## SeTeTi [P$\bar{3}$m1, no. 164], under biaxial strain of -1% in the (0001) plane
DFT (LDA) results
density of states within about 0.2 eV of the Fermi level: 0.598 states/eV per atom
energy relative to the unstrained cell: 1.754 meV/atom
mean in-plane stress, positive in tension: -0.988 GPa

## Ni3In2Sb2 [C2/m]
PET-OMat-S (machine-learned potential) results
volume: 18.4 Å³/atom

## Ba$_{2}$O$_{6}$PbRu [P4/mmm, no. 123], +3.6% [100] uniaxial strain
DFT-PBEsol results
lattice constant c: 8.352 Å
density: 7.554 g/cm³
mean distance to the nearest neighbour: 2.195 Å
shortest distance from Ba to its first shell of neighbours: 2.856 Å
longest distance from Ba to its first shell of neighbours: 3.087 Å
mean transverse strain: -0.838 %

## AgGeY [P$\bar{6}$2m, no. 189], -2% [11$\bar{2}$0] uniaxial strain
SCAN results
remark: doubtful: the k-mesh, or the interpolation on it, may be too coarse
density of states within about 0.2 eV of the Fermi level: 0.119 states/eV per atom

## wurtzite-derived N$_{2}$SiZn, -3% uniaxial deformation along [010], cell otherwise fixed
CHGNet 0.3.0 (machine-learned potential) results
energy relative to the unstrained cell: 8.800 meV/atom
uniaxial stress, positive in tension: -9.070 GPa

## Hf$_{3}$NbO$_{8}$ [P$\bar{4}$m2, no. 115]
DFT-PBEsol results
density: 9.813 g/cm³
mean distance to the nearest neighbour: 2.052 Å
lattice constant a: 3.548 Å
lattice constant c: 10.17 Å
mean distance from the Nb site to its 4 nearest neighbours: 2.037 Å

## O$_{2}$PbSn [Cmc2$_{1}$, no. 36], at 3 GPa
rVV10 results
longest distance from O to its first shell of neighbours: 2.512 Å
change in volume: -6.753 %

## antiperovskite Mn3GaC [Pm-3m], on the lattice of Mn3GaN
DFT-PBE results
density of states within about 0.2 eV of the Fermi level: 0.709 states/eV per atom
spin polarisation near the Fermi level: -39.56 %
largest spin moment on one atom: 1.167 μB
measured: unstrained Mn3GaC (Pm-3m): ordered moment = 1.54 μB (powder, for Mn, 150 K, neutron diffraction)